First-principles data

Q: What does PET-OMat-S (machine-learned potential) give for monoclinic ScYAl2N4 (space group No. 6)?
A: The volume is 14 Å³ per atom.

Task: estimate the PBE result for tetragonal MgLa2O4 (space group No. 139) (uniaxial strain ε = +1.6% along [110]) (remark: doubtful).
Answer: hole mass (harmonic mean over directions) 1.780 m_e

Q: What does HSEsol give for a freestanding sheet of ScInSe2Te (remark: doubtful)?
A: The electron affinity is 4.6 eV.

Task: estimate the LDA result for cubic ZnTe (space group No. 216).
Answer: bulk modulus 55 GPa
In experiments on it, the bulk modulus is 51 GPa.